When Ga4InAs5 (I-4m2) is calculated with HSE06, the theoretical smallest direct gap is 0.981 eV. As measured, Ga0.8In0.2As (alloy, F-43m) has a band gap of 1.13 eV (film, 300 K, direct; epitaxial single crystal on (100) GaAs, n = 1e17-1e18 cm-3, electroreflectance).

When BaSr₂La (#123) is calculated with HSE06, the theoretical band gap is 0.00 eV.

When Pb₂CdSe₃ (#164) is calculated with LDA (remark: without LO-TO splitting), the highest zone-center phonon is 157 cm⁻¹.

When CaCrMnP₂ (#119) (biaxial ε_∥ = -1.5%, (100) plane) is calculated with SCAN+rVV10, the theoretical band gap is 0.00 eV.

When ZnAlBO₄ (#82) (at 4 gigapascals) is calculated with r2SCAN, the volume is 9.9 Å³ per atom.

We ran r²SCAN+D3(BJ)-ATM on ordered Si₀.₅Ge₀.₅O₂ (#30) and found that its highest zone-centre vibration of the computed cell is 883.8 cm⁻¹ and its energy of mixing from GeO2 and SiO2 in the Pbcn structure is 20.69 meV/atom.

We ran PBEsol on zincblende magnesium selenide (#216) (ε_biax = +3% in the (001) plane, all other strains zero) and found that its static dielectric constant is 7.7.

We ran r2SCAN on SrCaSb (I4/mmm) (remark: doubtful) and found that its electron effective mass is 0.68 electron masses.

When 4H-silicon carbide (#186) is calculated with RPA@r²SCAN, the formation energy is -0.34 eV per atom. In experiments on it, the formation enthalpy is -66.6 kJ/mol (4H).

When TaIrAl (#107) is calculated with HSE06, the elastic Debye temperature is 391.1 K.

When TiMo2TaSi4 (Pmm2) (+1.5% uniaxial strain along [010]) is calculated with r2SCAN (remark: without LO-TO splitting), the highest zone-center phonon is 410 cm⁻¹.

When SnSi5 (C2/m) is calculated with GFN1-xTB (tight binding), the volume is 23.4 Å³ per atom.

When Mg₂AgGaTe₄ (#121) is calculated with AM05 (remark: without LO-TO splitting), the highest zone-center phonon is 269 cm⁻¹.

When Ba₂CaS₃ (#164) is calculated with LDA, the theoretical band gap is 1.89 eV.

We ran r2SCAN on lithium tetrafluoroaurate (#140) and found that its volume is 12.3 Å³ per atom. When LiAuF4 (C2/c) is measured, the volume is 12.22 Å³/atom (diffraction).

We ran PBEsol on ordered BaMg₀.₅Cd₀.₅ZnSe₃ (#12) (biaxial ε_∥ = +1.6%, (010) plane) and found that its energy relative to the unstrained cell is 2.436 meV/atom and its mean in-plane stress, positive in tension is 0.951 GPa.

We ran r2SCAN on Ir₅Pt (#123) and found that its volume is 14.4 Å³ per atom.

When In₄Se₂S (#166) (at 1.5 gigapascals) is calculated with r²SCAN+D3(BJ), the lattice constant a is 4.011 Å, the lattice constant c is 36.32 Å, the density is 6.391 g/cm³, the mean distance to the nearest neighbour is 2.816 Å and the mean distance from the In site to its first shell of neighbours is 2.863 Å.

We ran PBEsol on ordered LiBeP₀.₅Sb₀.₅ (#99) and found that its elastic Debye temperature is 377.0 K.

We ran PET-OMat-S (machine-learned potential) on Bi₂OSe₂ (#36) and found that its shear modulus (Hill average) is 23.24 GPa, its Young's modulus (Hill average) is 56.39 GPa, its Poisson's ratio (Hill average) is 0.213, its longitudinal speed of sound in a polycrystal is 2.879 km/s, its transverse speed of sound in a polycrystal is 1.738 km/s and its elastic Debye temperature is 194.2 K.

When CrCu₂Pd (#123) is calculated with HSE12, the magnetic moment is 1.15 μB per atom.

When MoPtAl₂ (#123) is calculated with PET-MAD-S 1.6 (machine-learned potential) (remark: doubtful: it relaxed to a cell whose proportions differ from the given one's by over 8%), the volume is 14.7 Å³ per atom.

When Be₂PdO₄ (#65) is calculated with RPA@r²SCAN, the formation energy is -1.39 eV per atom.

We ran PBEsol on AlZr3Ti2 (P4/mmm) (remark: without LO-TO splitting) and found that its highest zone-center phonon is 282 cm⁻¹.